r²SCAN predicts that Sn₂GaPd₄Ca (R3̄m, no. 166) has a Ca 3d partial density of states at the Fermi level per eV per Ca atom of 0.34, a Pd 4d partial density of states at the Fermi level per eV per Pd atom of 0.24, a Ga 4s partial density of states at the Fermi level per eV per Ga atom of 0.091, a Ga 4p partial density of states at the Fermi level per eV per Ga atom of 0.22, a Sn 5s partial density of states at the Fermi level per eV per Sn atom of 0.080 and a Sn 5p partial density of states at the Fermi level per eV per Sn atom of 0.48.

r²SCAN predicts that Pt₇HfCa₂P₃ (I4̄m2, no. 119) has an ε2^inter(0.5 eV) of 24, an ε2^inter(0.75 eV) of 25, an ε2^inter(1 eV) of 34, an ε2^inter(1.25 eV) of 26, an ε2^inter(1.5 eV) of 30 and an ε2^inter(2 eV) of 18.

r²SCAN+U predicts that MoCr₂Sr₃O₉ (P3̄m1, no. 164) has a separation of the two highest valence bands in the VBM spin channel of 0.04 eV.

r²SCAN predicts that CuMo₅Nb₆ (Immm, no. 71) has an atomic volume of 16.5 Å³/atom.

r²SCAN predicts that Ti4MoBi2 (I4/mcm) has a single-crystal elastic constant C11 of 138 GPa, a single-crystal elastic constant C12 of 43.4 GPa, a single-crystal elastic constant C13 of 52.7 GPa, a single-crystal elastic constant C33 of 140 GPa, a single-crystal elastic constant C44 of 33.6 GPa and a single-crystal elastic constant C66 of 52.3 GPa.

r²SCAN predicts that UNa₂S₃ (C2/m, no. 12) has an ωp of 0.39 eV, a Fermi-surface rms average of vF of 1.10 ×10⁵ m/s, a ρλ of 381 ×10⁻¹⁶ Ω m², a min. plasma freq. of 0.12 eV, a maximum plasma energy ħω_p of 0.48 eV and a resistivity–mean free path product along the best axis of 252 ×10⁻¹⁶ Ω m².

r²SCAN+rVV10 gives RhMnTe₄ (P2/m, no. 10) a K0 of 45 GPa.

r²SCAN gives NiIr3 (P-6m2) a N(EF) of 1.10 per eV per atom.

In the lab, In (I4/mmm) shows a volume of 26.14 Å³/atom (diffraction). r²SCAN predicts that bcc In has an atomic volume of 26.6 Å³/atom.

r²SCAN+rVV10 predicts that GeAsSe (Pnna, no. 52) has a K0 of 28 GPa.

r²SCAN gives TiMgLa₂O₆ (C2/m, no. 12) a band gap pressure coefficient of 8.0 meV/GPa, a computed ∂Eg/∂(ln V) of -1.29 eV, a computed logarithmic volume derivative of the minimum direct bandgap of -1.57 eV and an inverse volume compressibility of 161 GPa.

r²SCAN gives PuMgCsF₆ (Imma, no. 74) an electron DOS mass mde of 23 m_e, a 300 K effective density of conduction-band states NC of 2.8e+21 cm⁻³, a spacing of the two lowest conduction bands in the spin channel of the CBM of 0.00 eV, an exchange splitting between the conduction band minima of the two spin channels of 1.64 eV, a hole DOS mass mdh of 29 m_e and a NV (300 K) of 4e+21 cm⁻³.

r²SCAN+rVV10 shifted to the HSE06 gap gives In₃NaRb₂Br₆ (C2/m, no. 12) an energy at which direct absorption first reaches 1 per micrometre of 3.49 eV, a computed E_onset − Eg of 0.25 eV, an energy at which direct absorption first reaches 10 per micrometre of 4.05 eV, a 589 nm absorption coefficient due to k-conserving transitions of 0.00 per μm and an ideal solar cell efficiency η (thickness L = 0.5 μm, direct absorption) of 1.4 %.

r²SCAN gives Ag14AuAl (Amm2) an Ag 4d partial density of states at the Fermi level per eV per Ag atom of 0.038, an Au 5d partial density of states at the Fermi level per eV per Au atom of 0.067 and an Al 3p partial density of states at the Fermi level per eV per Al atom of 0.51.

r²SCAN predicts that CuRhSr₃ (P2₁/m, no. 11) has a mean net atomic charge of Sr from Bader analysis of 1.14 e, a mean net atomic charge of Rh from Bader analysis of -2.09 e and a mean net atomic charge of Cu from Bader analysis of -1.34 e.

r²SCAN predicts that UPt2Si2 (P4/nmm) has a 6d orbital population per U atom (occupied states) of 2.7, a mean energy of the filled uranium 6d states measured from the Fermi level of -3.42 eV, a 5f orbital population per U atom (occupied states) of 3.0, a mean energy of the filled uranium 5f states measured from the Fermi level of -0.72 eV, a 5d orbital population per Pt atom (occupied states) of 8.9 and a mean energy of the filled platinum 5d states measured from the Fermi level of -4.57 eV.